Computed values

Crystal & Method & Volume [Å³ per atom] & expt. \\
\hline
rutile-type tungsten(IV) oxide & PBE & 11.3 & WO2 (P21/c): volume = 11.09 Å³/atom (diffraction) \\